Formula  Symmetry  Method  Result  observed
CHg2NS  No. 12  optB88-vdW  atomic volume 23 Å3/atom  -
NaBe2(BO3)F2  Cc  r2SCAN+rVV10  atomic volume 13 Å3/atom  NaBe2(BO3)F2 (C2): volume 10.66 Å³/atom (diffraction)
MgSbTl  No. 62  r2SCAN, of the electrons alone  birefringence 0.317; n 4.445  -
Al2Mg  No. 139  PBEsol  atomic volume 18 Å3/atom  -
GeHg2Se4  No. 121  r2SCAN+rVV10  crystal density 6.73 g/cm3; cohesion energy 2.60 eV/atom  GeHg2Se4 (low-temperature tetragonal, I-4): density 7.231 g/cm³ (calculated from lattice parameters, X-ray)
Cu3KSe2  No. 164  r2SCAN+rVV10  calculated band gap E_g 1.2 eV  -
NbPSTi  No. 156  r2SCAN  net magnetization 0.0 μB per atom  -
TeO2  Pnma  r2SCAN+rVV10  crystal density 6.24 g/cm3; energy relative to competing phases 69 meV per atom; cohesion energy 3.79 eV/atom  TeO2 (P41212): cohesive energy 3.57 eV per atom (heats of formation); TeO2 (paratellurite, P41212): density 6.017 g/cm³ (calculated from X-ray cell)
In2Ni3Sb  No. 187  PBEsol  phonon-limited resistivity along the most conductive direction at 300 K 4.67 μΩ cm; ρ_max/ρ_min over crystal directions 5.23; resistivity of a square wire of width 8 nm at 300 K 10.0 μΩ cm  -
Re2Al  I4/mmm  r2SCAN  net magnetization 0.0 μB per atom  -
Ag2Ra  No. 141  r2SCAN  atomic volume 32 Å3/atom  -
BiGaO3  No. 161  HSE06, of the electrons alone, at long wavelengths  birefringence 0.050; n 2.260  -
zircon-type O4PY  -  HSE06  static k value 9  static permittivity 8.1 (xenotime, natural mineral)
As6Ca5P2  No. 12  r2SCAN  optical permittivity ε_opt 9.30; lowest optical phonon frequency at Γ 75 cm^-1; top of the phonon spectrum at Γ with the LO–TO correction applied 389 cm^-1  -
F4Hg2Pd  No. 71  rev-vdW-DF2  crystal density 7.56 g/cm3; energy relative to competing phases 35 meV per atom  -
ScSn4  No. 63  r2SCAN  formation energy per atom -0.2 eV/atom  -